Crystal, Symmetry, Case, lab value, Functional, Result
Cu7In, Fm-3m, on the lattice of Pt7In, -, DFT (LDA), electronic density of states near the Fermi level (within about 0.2 eV) 0.254 states/eV per atom
tetragonal MoNiCu₂, P4mm, -, -, DFT-r2SCAN, bulk resistivity at room temperature 20.1 uOhm cm
tetragonal ZrCoNiSi₂, I4̄m2, -, -, PET-OMat-S (machine-learned potential), Hill-averaged shear modulus G_H 79.23 GPa; VRH Young's modulus 205.2 GPa; elastic constant C11 244.7 GPa; elastic constant C12 105.9 GPa; elastic constant C13 137.4 GPa; elastic constant C33 258.3 GPa
tetragonal MoWAl, I4mm, -, -, DFT-r2SCAN, ρλ figure of merit for basal-plane transport 11.22 10⁻¹⁶ Ω m²; ρλ product along [001] 6.925 10⁻¹⁶ Ω m²
HfV5, P-3m1, on the lattice of NbV5, -, DFT-r2SCAN, mean nearest-neighbour distance 2.506 Å; average Hf-site bond length (8 nearest neighbors) 2.682 Å
monoclinic Sn₃Ge₃Se₂Te₄, Cm, at 4.5 GPa, -, r2SCAN+rVV10, cell parameter a 21.52 Å; b lattice parameter 4.147 Å; unit cell dimension c 7.292 Å; mass density 6.713 g/cc; mean nearest-neighbour distance 2.831 Å; distance from germanium to the closest atom in its first coordination shell 2.808 Å
FeAlH6, R-3, -, -, DFT-PBEsol, electronic density of states near the Fermi level (within about 0.2 eV) 0.342 states/eV per atom; spin polarisation in the vicinity of the Fermi level -100 %; Hill-averaged shear modulus G_H 27.28 GPa; VRH Young's modulus 69.97 GPa; elastic constant C11 90.26 GPa; elastic constant C12 30.35 GPa
tetragonal CsRbK₄Te₂H₂, I4/mmm, -, -, DFT-r2SCAN, mass density 3.133 g/cc; mean nearest-neighbour distance 2.970 Å; cell parameter a 7.729 Å; unit cell dimension c 11.21 Å; mean separation ⟨d⟩ between rubidium and its 2 closest neighbors 2.716 Å; mean separation ⟨d⟩ between cesium and its 2 closest neighbors 2.891 Å
tetragonal Cs₂SrMgBi₂, P4̄m2, -, -, HSE12, calculated bandgap energy 1.24 eV
1T-MnSe₂, -, -, "MnSe2 (pyrite, Pa-3): ordered moment = 5 μB (for Mn)", vdW-DF-cx, electronic density of states near the Fermi level (within about 0.2 eV) 0.508 states/eV per atom; average Fermi velocity 3.097 10⁵ m/s; spin polarisation in the vicinity of the Fermi level 3.55 %; maximum site-projected spin moment 3.171 Bohr magnetons
orthorhombic ScHf₂N₃, Immm, -, -, DFT-r2SCAN, bulk resistivity at room temperature 12.0 uOhm cm
BaCuZn2, R3m, -, -, OFR2, formation energy from the elements -0.18 eV atom⁻¹
Zr4CuGa, I422, -, -, DFT-PBEsol, elastic constant C33 157.8 GPa; elastic constant C44 25.71 GPa; polarization-averaged intraband plasma energy 2.575 eV; basal-plane Drude plasma energy ħω_p 2.447 eV; intraband plasma energy for polarisation parallel to the c axis 2.815 eV; directionally averaged resistivity–mean free path product 18.49 10⁻¹⁶ Ω m²
tetragonal AlNbO₄, I4̄m2, (001) in-plane biaxial strain of +2%, "unstrained AlNbO4 (C2/m): thermal conductivity = 2 W/(m K) (polycrystal, 90.6% dense, 298 K, laser flash with DSC heat capacity)", DFT-r2SCAN, "softest optical mode frequency at q = 0 (negative if unstable) 142.0 cm-1; Tr(κ_L)/3 at 300 K 11.01 W/mK; κ_L (⊥ c, 300 K) 12.99 W/mK; phonon thermal conductivity along the c-axis at 300 K 7.033 W/mK; mean κ_lat of the monoisotopic crystal at T = 300 K 11.01 W/mK"
Ca2PtAuP2, P-6m2, +3% biaxial strain in the (001) plane, -, SevenNet-0 (machine-learned potential), volume per atom 21.4 Å3/atom
RbK2LaBr6, R3, -, -, DFT-HSE06, formation energy from the elements -2.09 eV atom⁻¹